Computed values

| formula | symmetry | case | theory | remark | result | measured |
|---|---|---|---|---|---|---|
| PdNi$_3$Si$_4$ | Pm | - | DFT-PBEsol | doubtful: it includes the strain energy of another functional's geometry | ΔH$_f$ -0.56 eV per atom | - |
| ScBN$_2$ | C2/m | -2.4% biaxial strain parallel to (001) | DFT-PBE | - | N(E) within ~0.2 eV of E$_F$ 0.151 states/eV per atom; strain-induced change in total energy 18.23 meV/atom; average in-plane stress (σ$_{xx}$ + σ$_{yy}$)/2 (tensile > 0) -12.57 GPa | - |
| Pb$_3$HfZr$_2$O$_9$ | Cmmm | - | mBJ | - | calculated bandgap 3.49 eV | - |
| HfZrSnS6 | P3m1 | - | PBE+D3(BJ) | - | harmonic average of the effective mass of holes over crystal directions 0.687 m0 | - |
| NbO$_2$ | I4$_1$/amd | -1.5% biaxial strain parallel to (001) | PET-OMat-S (machine-learned potential) | - | average volume per atom 12.1 Å³ per atom | unstrained NbO2 (I41/a): volume = 11.72 Å³/atom (diffraction) |
| AlSiGeTaO$_8$ | I-4m2 | - | DFT (LDA) | doubtful | harmonic average of the effective mass of holes over crystal directions 1.393 m0 | - |
| VMo$_3$Ge$_4$Si$_4$ | Imm2 | - | DFT (r2SCAN) | - | ΔH$_f$ -0.23 eV per atom | - |
| Os2Si3 | Pbcn | +3% biaxial strain in the (001) plane | DFT-PBEsol | - | distance from osmium to the furthest atom in its first coordination sphere 3.147 Å; lattice strain perpendicular to the (001) planes -1.971 % | - |
| AgInPI | R3m | - | PET-OMat-S (machine-learned potential) | - | average volume per atom 25.4 Å³ per atom | - |
| In$_2$GaAlN$_4$ | Pm | - | DFT-PBEsol | - | harmonic average of the effective mass of holes over crystal directions 0.289 m0 | - |
| Sb$_2$Se$_3$ | - | two-dimensional crystal | PBE0@PBE | - | calculated bandgap 1.86 eV | - |
| GeSiC2 | R3m | +1% biaxial strain in the (11-20) plane, other dimensions held | PET-OMAD-S (machine-learned potential) | - | strain-induced change in total energy 3.403 meV/atom; average in-plane stress (σ$_{xx}$ + σ$_{yy}$)/2 (tensile > 0) 4.845 GPa | - |